DFT results

- Ag4Cu3AuSb4 (space group I-42m): DFT-PBEsol bulk modulus 96 GPa
- LiZrPtGa (space group F4̄3m), +4.5% biaxial strain in the (001) plane, other dimensions held: DFT-r2SCAN calculated smallest direct gap 1.771 eV
- Ti₂CuZn (space group I4/mmm): DFT-r2SCAN resistivity times mean free path, ρλ (in the basal plane) 5.336 10⁻¹⁶ Ω m², resistivity times mean free path, ρλ (along c) 11.03 10⁻¹⁶ Ω m²
- HCl (space group P6₃mc): DFT (LDA) (remark: without LO-TO splitting) highest zone-center phonon frequency 2743 cm-1; vs experiment: HCl (Cmc21): highest zone-centre phonon = 2748 cm⁻¹ (77 K, vibrational spectroscopy)